orthorhombic As1 Bi1 Cd2 O6 (Cmc2$_{1}$), $\mathrm{H_{i}}^{0}$, 40-atom supercell, elemental reference states / PBEsol / formation enthalpy 0.76 eV
cubic Ca1 Ga2 Mg1 (Fm$\bar{3}$m) / PBEsol / volume 20.8 Å3/atom
alpha-CuAlBr4 (P-42c) / PET-OMAD-S (machine-learned potential) / volume 28.2 Å3/atom; vs experiment: volume = 29.04 Å³/atom (293 K, diffraction)
In5Ga3P4As4 (R3m), Sb substituting for P (site 3 of 4), 1 in 12 / HSE06 / substitution energy E$_{sub}$ 0.76 eV
orthorhombic Ag2 Ca1 Sn1 (Pmmn) / PET-OMat-S (machine-learned potential) (remark: doubtful: it relaxed to a cell whose proportions differ from the given one's by over 8%) / softest optical mode frequency at q = 0 (negative if unstable) 52.82 cm⁻¹
monoclinic Hg3 Te5 Zn2 (C2) / optB88-vdW / volume 34.3 Å3/atom
orthorhombic Bi4 S3 Se3 (Pmc2$_{1}$) / r2SCAN / volume 27.6 Å3/atom
cubic Pt1 Sn1 Ta6 (Pm$\bar{3}$), $\mathrm{Sn_{Pt}}^{0}$, 32-atom host supercell / N12-SX / density of states within about 0.4 eV of the Fermi energy 0.731 states/eV per atom
orthorhombic Cd2 Hg2 Se1 Te3 (Pmm2), $\mathrm{As_{Te}}$ (site 1 of 2), 1-in-12 replacement / HSE06 (remark: doubtful: it includes the strain energy of another functional's geometry) / substitution energy E$_{sub}$ 1.50 eV
Rb2KRhCl6 (P-3m1) / r2SCAN / computed bandgap 2.18 eV
Ga6PAs4Sb (Cm) / HISS / computed largest gap near E$_{F}$ 1.158 eV / computed energy gap between occupied and unoccupied states 1.158 eV
rhombohedral Bi2 Cd1 O6 Pb1 (R3), $\mathrm{F_{O}}$ (site 1 of 2), 1-in-24 replacement / WC / cell spin magnetic moment 1 μB / largest local magnetic moment (spin contribution) 0.208 μB
tetragonal Cd1 Ge2 Mg1 P4 (I$\bar{4}$) / r2SCAN / computed largest gap near E$_{F}$ 1.764 eV / computed energy gap between occupied and unoccupied states 1.764 eV
triclinic Co2 Ni3 Pt2 (P$\bar{1}$) / HSE06 / density of states within about 0.4 eV of the Fermi energy 0.305 states/eV per atom / spin polarization near E$_{F}$ -33.46 % / largest local magnetic moment (spin contribution) 2.166 μB
monoclinic Ba$_{3}$WO$_{6}$ (tribarium tungstate) (C2/m) / PBEsol / softest optical mode frequency at q = 0 (negative if unstable) 68.84 cm⁻¹
Al2 Ni1 Sc1, (001)-oriented film, ≈13 Å thick, Al → Zn substitution at the outermost Al sites / HSE06 / computed bandgap 0.00 eV
orthorhombic SmOF (samarium oxyfluoride) (Pnma), (010) surface plane, 3.7 Å thin film / PBEsol / magnetic moment per atom 1.67 μB/atom
cubic Al1 Mg1 Nb1 Ru1 (F$\bar{4}$3m), (110) surface plane, 4.4 Å thin film / PBEsol+DMFT / long-time d-shell moment in the paramagnet (maximum over sites) 0.461 μB / largest instantaneous d-electron local moment 1.833 μB / quasiparticle mass enhancement 1/Z 1.282
orthorhombic HfB (hafnium monoboride) (Cmcm), (100) surface plane, 10.5 Å thin film / BEEF-vdW / E$_{vac}$ − E$_{F}$ 3.97 eV
monoclinic Bi1 Sc4 Se2 (P2$_{1}$/m) / r2SCAN / length of lattice vector a 3.935 angstrom / b 12.75 angstrom / cell parameter along the c axis 6.638 angstrom
NiAl3 (Pmmm), Zn substituting for Ni, 1 in 8 / r2SCAN / density of states within about 0.4 eV of the Fermi energy 0.368 states/eV per atom
tetragonal Ge2 Mn2 Y1 (I4/mmm), (100) surface plane, 3.9 Å thin film / r2SCAN / density of states within about 0.2 eV of the Fermi energy 0.418 states/eV per atom / spin polarization near E$_{F}$ 9.19 % / largest local magnetic moment (spin contribution) 4.042 μB
tetragonal Fe1 Nb1 Ni2 (I4/mmm), $\mathrm{Zr_{Nb}}$, 1-in-9 replacement / PBEsol / density of states within about 0.4 eV of the Fermi energy 0.800 states/eV per atom / spin polarization near E$_{F}$ -48.12 % / cell spin magnetic moment 16.27 μB / largest local magnetic moment (spin contribution) 1.798 μB
rhombohedral As1 Ba2 Pd6 Si1 (R$\bar{3}$m), $\mathrm{V_{Ba}}^{0}$, 30-atom supercell, elemental reference states / PBEsol / formation enthalpy 3.69 eV
TiWB2 (Pmc21), (010) surface, 4.5 Å film / HSE06 / E$_{vac}$ − E$_{F}$ 4.49 eV
orthorhombic H3 Na2 Rb1 (Immm) / MACE-MPA-0 (machine-learned potential) (remark: without LO-TO splitting) / highest Γ-point phonon frequency 912 cm⁻¹
Hf8Al (I4/mmm), (001) surface, 4.3 Å film / r2SCAN / avg. NN distance r$_{NN}$ 2.863 angstrom / film thickness measured between the outermost atomic centers 2.032 angstrom / minimum nearest-neighbour distance 2.814 angstrom
rhombohedral Sb2 Sr1 Ti1 (R$\bar{3}$m), (11$\bar{2}$0) surface plane, 4.1 Å thin film / HSEsol / computed smallest direct gap 1.379 eV
hexagonal Al1 Ga1 N2 Sc4 (P$\bar{6}$m2), (11$\bar{2}$0) surface plane, 6.4 Å thin film / PBEsol / E$_{vac}$ − E$_{F}$ 2.93 eV
orthorhombic Ag3 Pd5 (Cmmm) / r2SCAN / volume 15.7 Å3/atom
tetragonal PaCl$_{4}$ (protactinium tetrachloride) (I4$_{1}$/amd), (001) surface plane, 7.5 Å thin film / r2SCAN / EA 4.99 eV
tetragonal Al4 Ni1 Pt1 Ru2 (P4/mmm), (110) surface plane, 10.6 Å thin film / r2SCAN / avg. NN distance r$_{NN}$ 2.518 angstrom / film thickness measured between the outermost atomic centers 8.606 angstrom / minimum nearest-neighbour distance 2.417 angstrom